First-principles data

With HSE06, we obtain for CoPtCu$_{4}$ (#164) a calculated electronic band gap of 0.00 eV.
With HISS, we obtain for CoNiPt$_{2}$ (#2) a calculated electronic band gap of 0.00 eV.
Calculations on LaNbO$_{4}$ (#36) with TASK yield a calculated electronic band gap of 3.97 eV. When LaNbO4 (monoclinic fergusonite, C2/c) is measured, the band gap is 4.35 eV (powder, UV-vis diffuse reflectance).
With HISS, we obtain for the (110) surface plane of NbW$_{3}$Mo$_{2}$ (#74) (8.1 Å thin film) a calculated electronic band gap of 0.00 eV.